Simulation summary

- TaBiBa2O6 (space group R-3, no. 148), As_Ta, 1 in 4: HISS calculated largest energy gap near the Fermi level 2.183 eV, calculated occupied-unoccupied gap 2.183 eV; vs measured: TaBiBa2O6 (R-3): band gap = 3.2 eV (film, 40 nm, optical absorption)
- H6AsNO4 (space group I-42d): DD-r2SCANH calculated largest energy gap near the Fermi level 8.855 eV, calculated occupied-unoccupied gap 8.855 eV
- ordered K0.6Na0.4I (space group Immm, no. 71): evGW@r2SCAN calculated largest energy gap near the Fermi level 6.555 eV, calculated occupied-unoccupied gap 6.555 eV
- SrB2PtO6 (space group R-3, no. 148): GW (G₀W₀@PBE) calculated largest energy gap near the Fermi level 4.185 eV, calculated occupied-unoccupied gap 4.185 eV
- chalcopyrite zinc germanium diarsenide, Cr_Ge, 1 in 8: HSEsol calculated largest energy gap near the Fermi level 0.441 eV, calculated occupied-unoccupied gap 0.441 eV, cell spin magnetic moment 2 Bohr magnetons, highest spin magnetic moment among all atomic sites 3.011 Bohr magnetons; vs measured: undoped ZnGeAs2 (chalcopyrite, I-42d): band gap = 1.15 eV (at Γ)
- FeRbS2O8 (space group P-3, no. 147), neutral V_S, 36-atom cell: HSE06 (remark: not the ground state; doubtful: two programs disagree under PBEsol) calculated largest energy gap near the Fermi level 2.696 eV, calculated occupied-unoccupied gap 2.696 eV, cell spin magnetic moment 15 Bohr magnetons
- ordered HfS1.6Se0.4 (space group P3m1, no. 156): HSE06+D3(BJ) calculated largest energy gap near the Fermi level 1.348 eV, calculated occupied-unoccupied gap 1.348 eV; vs measured: HfS1.6Se0.4 (alloy, P-3m1): band gap = 1.73 eV (300 K, optical absorption edge)
- V2Nb2Ta3N7 (space group P3m1, no. 156), Bi_Ta (site 3 of 3), 8.33% Bi: r2SCAN0 calculated largest energy gap near the Fermi level 0.718 eV, calculated occupied-unoccupied gap 0.718 eV
- CrSeI (space group P21/m, no. 11), S_Se, 1 in 8: HSE06 calculated largest energy gap near the Fermi level 1.463 eV, calculated occupied-unoccupied gap 1.463 eV, cell spin magnetic moment 24 Bohr magnetons, highest spin magnetic moment among all atomic sites 3.197 Bohr magnetons
- Ga8P7As (space group Fmm2), Ge substituting for P (site 3 of 3), 1 in 14: r2SCAN calculated largest energy gap near the Fermi level 1.255 eV, calculated occupied-unoccupied gap 0.000 eV
- ordered GaSe0.375S0.625 (space group P1, no. 1): rVV10 calculated largest energy gap near the Fermi level 0.759 eV, calculated occupied-unoccupied gap 0.759 eV
- KIBr2 (space group R-3m, no. 166): RS-DDH calculated largest energy gap near the Fermi level 4.279 eV, calculated occupied-unoccupied gap 4.279 eV
- SnGeSi2Se8 (space group C2, no. 5): LDA calculated largest energy gap near the Fermi level 1.612 eV, calculated occupied-unoccupied gap 1.612 eV
- Tl2PdHgCl6 (space group C2/m), In substituting for Tl, 1 in 6: HSE12s calculated largest energy gap near the Fermi level 2.458 eV, calculated occupied-unoccupied gap 2.458 eV
- In4Ga4P7As (space group Cm), Mg substituting for In (site 3 of 4), 25% Mg: LAK calculated largest energy gap near the Fermi level 1.512 eV, calculated occupied-unoccupied gap 0.000 eV
- WSSe (space group P-6m2, no. 187): PBE0@PBE calculated largest energy gap near the Fermi level 1.874 eV, calculated occupied-unoccupied gap 1.874 eV; vs measured: WSSe (P3m1): optical gap = 1.89 eV (film, 1 layer, 4 K, reflectance contrast and photoluminescence)
- CrMg3N4 (space group Pmn21, no. 31), O_N (site 2 of 3), 1 in 16: HSE06 calculated largest energy gap near the Fermi level 2.020 eV, calculated occupied-unoccupied gap 2.020 eV, cell spin magnetic moment 1 Bohr magnetons, highest spin magnetic moment among all atomic sites 0.875 Bohr magnetons
- In7NP6 (space group Cm, no. 8): HISS calculated largest energy gap near the Fermi level 0.804 eV, calculated occupied-unoccupied gap 0.804 eV
- AlMnSi (space group Pnma, no. 62), In_Al, 1 in 8: rMGGAC (remark: doubtful: the run may have ended in a false, metastable or unconverged electronic or spin state) calculated largest energy gap near the Fermi level 0.556 eV, calculated occupied-unoccupied gap 0.556 eV
- SnZrS3Se (space group Imm2, no. 44), neutral S_Se, 24-atom cell: HSE06 calculated largest energy gap near the Fermi level 0.823 eV, calculated occupied-unoccupied gap 0.823 eV
- ordered Ba0.5Sr0.5Te (space group R3m, no. 160), neutral Ba_Sr, 28-atom cell: HSE06 calculated largest energy gap near the Fermi level 2.497 eV, calculated occupied-unoccupied gap 2.497 eV
- InGaZnO4 (indium gallium zinc oxide) (space group R3m, no. 160): r2SCAN0 calculated largest energy gap near the Fermi level 4.050 eV, calculated occupied-unoccupied gap 4.050 eV; vs measured: InGaZnO4 (R-3m): band gap = 3.27 eV (powder, optical gap)
- TiMn2CoO6 (space group R3, no. 146), Sn_Mn (site 1 of 2), 1 in 8: r2SCAN calculated largest energy gap near the Fermi level 0.798 eV, calculated occupied-unoccupied gap 0.798 eV
- SnSi2Ge3 (space group P-4m2, no. 115): HSE06 calculated largest energy gap near the Fermi level 0.541 eV, calculated occupied-unoccupied gap 0.541 eV